With DFT (PBEsol), we obtain for Ti3AuN (Cmcm) a volume of 13.8 Å³ per atom. With r2SCAN meta-GGA, we obtain for Fe4NiP (P4/mcc) a volume of 11.7 Å³ per atom. With r2SCAN meta-GGA, we obtain for RhO(OH) (P21/c) a volume of 8.2 Å³ per atom. With r2SCAN meta-GGA, we obtain for Ba4Cu3Ge20 (Pm-3n) a volume of 22.6 Å³ per atom. As measured, it has a volume of 22.53 Å³/atom (diffraction). Calculations on Rb3Sr2Pd10Tl5 (C2/m) with r2SCAN meta-GGA yield a volume of 27.0 Å³ per atom. With r2SCAN+rVV10, we obtain for RbLu2F7 (Pmmn) a volume of 12.7 Å³ per atom. Calculations on zinc cyanamide (ZnCN2) (P63/mmc) with r2SCAN meta-GGA yield a volume of 10.6 Å³ per atom. Experimentally, ZnCN2 (I-42d) has a volume of 13.16 Å³/atom (293 K, diffraction). With r2SCAN meta-GGA, we obtain for TiCoOsGa (F-43m) a volume of 13.2 Å³ per atom. Calculations on Eu2IBrF2 (Pmma) with r2SCAN+rVV10 yield a volume of 23.7 Å³ per atom. Calculations on BaFe2Te4 (I4/m) with r2SCAN+rVV10 yield a volume of 30.9 Å³ per atom. Calculations on Pb2FeMoO6 (I4mm) with r2SCAN+rVV10 yield a volume of 12.5 Å³ per atom. Calculations on ScMgAl4 (F-43m) with r2SCAN meta-GGA yield a volume of 18.1 Å³ per atom. With r2SCAN meta-GGA, we obtain for lithium borohydride (LiBH4) (Cmc21) a volume of 8.5 Å³ per atom. With r2SCAN meta-GGA, we obtain for LuReB4 (Cmmm) a volume of 10.0 Å³ per atom. Calculations on RbPd4S2 (Cmmm) with r2SCAN+rVV10 yield a volume of 19.3 Å³ per atom. With r2SCAN meta-GGA, we obtain for Li3Ge2Si4N9 (P1) a volume of 10.1 Å³ per atom. Calculations on sodium azide (NaN3) (C2/m) with r2SCAN+rVV10 yield a volume of 13.5 Å³ per atom. With r2SCAN meta-GGA, we obtain for CaNi2Cd2Zn (P6/mmm) a volume of 17.7 Å³ per atom. With r2SCAN+D4, we obtain for C4H6S4 (P-1) a volume of 13.1 Å³ per atom. With r2SCAN meta-GGA, we obtain for La2Ni3Si5 (Ibam) a volume of 16.3 Å³ per atom. With r2SCAN+U+rVV10, we obtain for VMo3O6 (R3) a volume of 11.5 Å³ per atom. With r2SCAN meta-GGA, we obtain for Li3Mg3As2P (P3m1) a volume of 19.0 Å³ per atom. With r2SCAN+U, we obtain for PrNiO3 (Pnma) a volume of 11.3 Å³ per atom. When it is measured, the volume is 11.09 Å³/atom (diffraction). Calculations on Li2FeTe2 (Ibam) with r2SCAN meta-GGA yield a volume of 23.0 Å³ per atom. Calculations on Mo2MnB4 (Immm) with r2SCAN meta-GGA yield a volume of 9.4 Å³ per atom. With r2SCAN meta-GGA, we obtain for Fe3NiBeSi3 (R3) (no spin) a volume of 10.4 Å³ per atom. Calculations on Rb2TlPdCl5 (Pmma) with r2SCAN meta-GGA yield a volume of 30.4 Å³ per atom. Calculations on CaBiO2Cl (P21/m) with r2SCAN+U yield a volume of 19.8 Å³ per atom. With HSE06 hybrid DFT, we obtain for matlockite-type lanthanum oxychloride a volume of 19.6 Å³ per atom. Measurements on it find a volume of 19.46 Å³/atom (diffraction). Calculations on Cs2KSb3 (C2) with HSEsol yield a volume of 45.1 Å³ per atom. With r2SCAN meta-GGA, we obtain for LiTaFe2H6 (Fm-3m) a volume of 6.9 Å³ per atom. Calculations on Ba2TbSbO6 (Fm-3m) with r2SCAN meta-GGA yield a volume of 15.1 Å³ per atom. Measurements on it find a volume of 15.09 Å³/atom (diffraction).